Simulation summary

According to DFT-r2SCAN, Pb2ZrHfO6 in Pmm2 (+2% biaxial strain parallel to (001), zero out-of-plane strain) has a calculated smallest valence-to-conduction band gap at the same k-point of 2.765 eV.

According to DFT (LDA), Re4STe7 in P3m1 has an average DOS within approximately ±0.4 eV of the Fermi level of 0.881 states/eV per atom and a maximum site-projected spin moment of 0.020 Bohr magnetons.

At the DFT-PBEsol level, BiSc2InN4 in P4/mmm (+2% biaxial strain in the (001) plane, other dimensions held) shows an avg. NN distance rNN of 2.361 Å, a distance from scandium to the closest atom in its first coordination shell of 2.361 Å and a distance from Sc to its farthest first-shell neighbor of 2.385 Å.

At the MACE-MPA-0 (machine-learned potential) level, SnSi3 in R-3m (on the lattice of GeSi3) shows a G_VRH of 22.12 GPa, an E_VRH of 62.46 GPa, an elastic constant C11 of 162.6 GPa, an elastic constant C12 of 114.0 GPa, an elastic constant C13 of 92.88 GPa and an elastic constant C33 of 146.9 GPa.

At the SevenNet-l3i5 (machine-learned potential) level, PtRu6CuAl8 in Pmmm shows a mean atomic volume of 13.7 Å3/atom.

According to r²SCAN+rVV10, PbSi4C3Ge2 in P3m1 has an average DOS within approximately ±0.2 eV of the Fermi level of 0.152 states/eV per atom.

According to rSCAN, fluorite cadmium difluoride in Fm-3m (at 12 GPa) has a calculated smallest valence-to-conduction band gap at the same k-point of 4.316 eV. Experimentally, CdF2 (Fm-3m) at ambient pressure has a smallest direct gap of 8.4 eV.

At the DFT-PBE level, SnWO5 in Pm (+2.25% biaxial strain in the (010) plane) shows an energy relative to the unstrained structure of 10.46 meV per atom and an average in-plane normal stress (+ tensile, − compressive) of 4.985 GPa.

According to DFT (LDA), Sr2ZrSnO6 in P4/mmm (remark: doubtful) has a hole effective mass mh* harmonically averaged over directions of 1.125 m_e.

At the MEAM (force field) level, MnFe2Ni5 in C222 (biaxially strained by +2% in the (001) plane) shows a mean atomic volume of 11.7 Å3/atom.

At the DFT (LDA) level, SrCaTiSnO6 in Pmm2 (remark: without LO-TO splitting) shows a highest phonon wavenumber at q = 0 (without LO–TO splitting) of 835 1/cm.

According to r²SCAN+rVV10, ruthenium diselenide (RuSe2) in P-3m1 has an average DOS within approximately ±0.2 eV of the Fermi level of 1.223 states/eV per atom, a ⟨vF⟩ of 2.899 10⁵ m/s and a total energy with respect to the pyrite-type structure of 336.6 meV per atom.